monoclinic Ir3SeSTe4 (Cm, monoclinic)
functional: LAK
remark: doubtful: it includes the strain energy of another functional's geometry
heat of formation: -0.35 eV atom⁻¹

orthorhombic Hg2CdSSe2 (Cmc21, orthorhombic)
functional: DFT (r2SCAN)
heat of formation: -0.44 eV atom⁻¹

tetragonal SnZn2Mg3 (P4/mmm, tetragonal)
functional: DFT (r2SCAN)
heat of formation: -0.05 eV atom⁻¹

CuAu-ordered InCuS2 (P-4m2, tetragonal)
functional: DFT (PBEsol)
heat of formation: -0.52 eV atom⁻¹
experimental value: InCuS2 (I-42d): formation enthalpy = -222 kJ/mol (give or take 0.034, from 902 to 1,110 K, by Knudsen-cell mass spectrometry)